MACE-MPA-0 (machine-learned potential) predicts that GaMo₂C (space group P6̄m2, hexagonal) has an E_form of -0.10 eV per atom.
DFT-PBEsol gives Hg₃Pd₄Ta₂ (space group C2/m, monoclinic) an E_form of -0.10 eV per atom.
DFT-r2SCAN predicts that TiPbP₂O₈ (space group C2/m, monoclinic) has an E_form of -2.60 eV per atom.
MS-B86bl predicts that Ir₄TaCa₂Si₃ (space group P4̄m2, tetragonal) has an E_form of -0.73 eV per atom.
HSE06+D3(BJ) predicts that ZrVS2Se2 (space group P-6m2) has an E_form of -1.12 eV per atom.
DFT-r2SCAN predicts that Al₂AgCo₆ (space group Fmmm, orthorhombic) (remark: doubtful: it includes the strain energy of another functional's geometry) has an E_form of -0.04 eV per atom.
OFR2 predicts that Cd2Al (space group Immm) (remark: doubtful: it includes the strain energy of another functional's geometry) has an E_form of 0.12 eV per atom.
DFT-PBEsol predicts that Ni₆Pt₂Fe₆CoV (space group Cm, monoclinic) (remark: doubtful) has an E_form of -0.06 eV per atom.
DFT-r2SCAN gives Pd3Al (space group I4/mmm) an E_form of -0.62 eV per atom.
SOGGA gives Al₃Cu₅Ag₄ (space group P3m1, trigonal) (remark: doubtful: it includes the strain energy of another functional's geometry) an E_form of -0.06 eV per atom.
DFT-PBEsol predicts that PuGa2 (space group P6/mmm) has an E_form of -0.51 eV per atom. When PuGa2 (P6/mmm) is measured, the formation enthalpy is -189.9 kJ/mol (solution calorimetry).
DFT-PBEsol gives ordered Sr₀.₅Ba₀.₅HfO₃ (space group P4/mmm, tetragonal) an E_form of -3.39 eV per atom.
PET-OMat-S (machine-learned potential) gives Zn₂Hg₄CdBeTe₈ (space group Cm, monoclinic) an E_form of -0.26 eV per atom.
optB88-vdW predicts that B2 LaMg (space group Pm3̄m, cubic) has an E_form of -0.10 eV per atom. In experiments on it, the formation enthalpy is -4.3 kcal/mol (298 K).
DFT-r2SCAN gives CrPt2Cd (space group P4/mmm) an E_form of -0.40 eV per atom.
PBEsol+D3(BJ) predicts that RbMgAgTe2 (space group I-4m2) has an E_form of -0.77 eV per atom.